Computed values

Formula; Space group; Case; measured; Theory; Remark; Result
3R-tungsten disulfide; No. 160; freestanding sheet, 1 layer; WS2 (R3m): ionisation energy = 5.74 eV (film, 1 layer); DFT-LDA; -; ionization potential 5.67 eV
SnSi2; I-4m2; (100) surface, 4.1 Å film, hydrogen-capped; -; HSE06@PBE; -; calculated smallest valence-to-conduction band gap at the same k-point 2.046 eV
CdZn2S3; No. 146; -; -; HSE03; -; "calculated largest energy gap near the Fermi level 2.515 eV; calculated energy gap between occupied and unoccupied states 2.515 eV"
ZrTaC2; R-3m; W substituting for Ta, 12.5% W; -; DFT (PBEsol); -; mean density of states in a window of roughly ±0.4 eV centred on E_F 0.286 states/eV per atom
Li2TaNbO6; No. 148; (11-20) facet, 7.7 Å film; -; DFT (PBEsol); -; calculated energy band gap 2.76 eV
TiS (titanium monosulfide); -; (11-20) slab, about 11 Å thick, with Se for the outermost S; -; PW91; -; calculated energy band gap 0.00 eV
Cr3Si-type triniobium aluminide; -; niobium-site zirconium, 16.7% Zr; -; r2SCAN meta-GGA; doubtful: the average over energy may be far from the value at the Fermi level itself, and can even change the other way; mean density of states in a window of roughly ±0.4 eV centred on E_F 1.207 states/eV per atom
LaRu2Al2B; No. 123; ruthenium-site cobalt, 1 in 8; -; DFT (PBEsol); -; mean density of states in a window of roughly ±0.4 eV centred on E_F 0.444 states/eV per atom
LiSrSbS3; No. 14; lithium-site nickel, 1 in 4; -; DFT (PBE); -; ΔE_sub 2.63 eV
wurtzite InN; P63mc; -; band gap = 0.7 eV (300 K, direct); HSE06 hybrid DFT; -; "calculated largest energy gap near the Fermi level 0.574 eV; calculated energy gap between occupied and unoccupied states 0.574 eV"
SnGe2SiO8; No. 65; -; -; HSE06@PBE; -; "calculated largest energy gap near the Fermi level 3.779 eV; calculated energy gap between occupied and unoccupied states 3.779 eV"
Li5NCl2; R-3m; (11-20) surface, 5.4 Å film; -; r2SCAN meta-GGA; -; "nearest-neighbor distance averaged over all atoms 2.098 angstrom; slab thickness between the outermost nuclei 5.104 angstrom; shortest interatomic distance 1.860 angstrom"
BaTaS3; No. 194; -; a = 6.846, c = 5.744 Å (X-ray diffraction), density = 5.8 g/cm³ (hexagonal, BaVS3 type); DFT (PBE); -; "length of lattice vector a 6.936 angstrom; c 5.733 angstrom; density 5.764 g/cm³; nearest-neighbor distance averaged over all atoms 2.690 angstrom; shortest interatomic distance 2.495 angstrom"
wurtzite AlAs; P63mc; (10-10) surface, 14.0 Å film; AlAs (F-43m): ionisation energy = 6 eV; DFT (PBE); -; ionization potential 5.32 eV
TiB; Pnma; (001) surface, 4.5 Å film; -; DFT-LDA; -; mean density of states in a window of roughly ±0.2 eV centred on E_F 1.005 states/eV per atom
Sn3N4 (tin nitride); No. 159; tin-site germanium (site 1 of 2), 1 in 12; -; DFT (PBEsol); -; "length of lattice vector a 9.032 angstrom; c 6.525 angstrom; average distance from the impurity site to the 4 nearest atoms 1.871 angstrom; lattice volume change on a per-atom basis -2.473 %"